{"compound": "Cd3Sn3Se2Te4", "space_group": "C2/m", "method": "DFT-PBEsol", "elastic Debye temperature [K]": 189.7}
{"compound": "ZrPd2Cu", "space_group": "I4/mmm", "system": "in the unit cell of ZrPd2Au", "method": "AM05", "calculated band gap [eV]": 0.00}
{"compound": "Au3CuAg2", "space_group": "C2/m", "method": "DFT-HSE06", "density of states within about 0.2 eV of the Fermi level [states/eV per atom]": 0.210}
{"compound": "ordered Mg0.5Zn0.5S0.75Te0.25", "space_group": "Amm2", "system": "[010] axis strained uniaxially by -1.2%", "method": "DFT-PBEsol", "lowest optical phonon at the zone centre (negative if imaginary) [cm⁻¹]": 44.45}
{"compound": "CaMg2NP", "space_group": "P4/mmm", "method": "PET-OMat-S+D3(BJ) (machine-learned potential)", "energy of formation [eV/atom]": -0.93}
{"compound": "PdPtGe", "space_group": "P4/nmm", "system": "in the unit cell of PdNiGe", "method": "HSE12s+SOC", "density of states within about 0.2 eV of the Fermi level [states/eV per atom]": 0.129}
{"compound": "MgMoO4", "space_group": "C2/c", "method": "DFT-PBEsol", "lowest optical phonon at the zone centre (negative if imaginary) [cm⁻¹]": -139.8, "mean electronic relative permittivity": 4.584, "long-wavelength refractive index (mean over directions)": 2.141, "measured": "MgMoO4 (C2/m): refractive index 1.83 (powder, at 589 nm, middle principal value, grain immersion in white light)"}
{"compound": "CsZnAs", "space_group": "C2/m", "system": "at 1 gigapascals", "method": "DFT-PBEsol", "lowest optical phonon at the zone centre (negative if imaginary) [cm⁻¹]": 38.14}